{"formula": "trigonal Te", "xc": "DFT (PBEsol)", "volume [Å³/atom]": 32, "experimental value": "volume = 33.77 Å³/atom (diffraction)"}
{"formula": "ZrSi2O6", "sg": "C222", "case": "+3% (010) biaxial strain", "xc": "PET-MAD-S 1.6 (machine-learned potential)", "volume [Å³/atom]": 17}
{"formula": "Ti4MoN5", "sg": "C2/m", "case": "-1% biaxial strain in the (001) plane", "xc": "DFT (PBEsol)", "volume [Å³/atom]": 9}
{"formula": "delafossite CuInO2", "sg": "R-3m", "xc": "PBE+D4", "volume [Å³/atom]": 14, "experimental value": "volume = 13.60 Å³/atom (diffraction)"}
{"formula": "Nb2WMoS8", "sg": "Pmm2", "case": "+1% biaxial strain in the (010) plane", "xc": "rev-vdW-DF2", "volume [Å³/atom]": 19}
{"formula": "TiW4", "sg": "C2/m", "xc": "DFT (PBEsol)", "volume [Å³/atom]": 16}
{"formula": "TiNbSi2", "sg": "Cmmm", "case": "+1.2% (001) biaxial strain", "xc": "LAK", "volume [Å³/atom]": 16}
{"formula": "AgNdO2", "sg": "I41/amd", "xc": "SevenNet-0 (machine-learned potential)", "volume [Å³/atom]": 16}
{"formula": "WMoMnB2", "sg": "Cmmm", "case": "-0.75% biaxial strain in the (001) plane", "xc": "DFT (PBEsol)", "volume [Å³/atom]": 10}
{"formula": "PtNi3Ge2Si2", "sg": "Pm", "xc": "DFT (PBE)", "volume [Å³/atom]": 14}
{"formula": "GeSi3O8", "sg": "C2", "xc": "SevenNet-0 (machine-learned potential)", "volume [Å³/atom]": 15}
{"formula": "CuZnO2", "sg": "P4/nmm", "xc": "DFT (PBEsol)", "volume [Å³/atom]": 13}